(112̄0)-oriented rhombohedral BaBrPYb surface [R3m, No. 160], film thickness 8.9 Å by SevenNet-l3i5+D3(BJ) (machine-learned potential) => surface energy 0.7 J/m2
orthorhombic SbZn [Pbca, No. 61], Zn-site Ga, 12.5% Ga doping by r²SCAN => lattice constant a 6.236 Å, lattice constant b 7.792 Å, lattice constant c 8.190 Å, mean distance from the doped site to its 5 nearest neighbours 2.809 Å, change in volume per atom 1.710 %
ZrTiO4 [I-4m2], (100) surface, 5.8 Å film by HSE => calculated band gap 4.2 eV; vs expt.: bulk ZrTiO4 (alloy, Pbcn): band gap = 3.65 eV (diffuse reflectance at room temperature)
CaPd2P2 [I4/mmm], (100) surface, 6.2 Å film by r²SCAN+rVV10 => work function 4.1 eV
(001)-oriented orthorhombic LaLuO₃ surface [Pnma, No. 62], film thickness 8.7 Å by MACE-MPA-0+D3(BJ) (machine-learned potential) => surface energy 1.5 J/m2
monoclinic S₅SeW₃ [Cm, No. 8], isolated sheet, 2 layers thick by PBE+D3(BJ) => cleavage energy 0.6 J/m2
Rh2O3 [R-3c], (0001) surface, 14.0 Å film by GGA-PBE => electron affinity 4.5 eV
rhombohedral CaPbS₂ [R3̄m, No. 166], Ca-site Bi, site fraction 1/7 by MACE-MPA-0 (machine-learned potential) => substitution energy 4.1 eV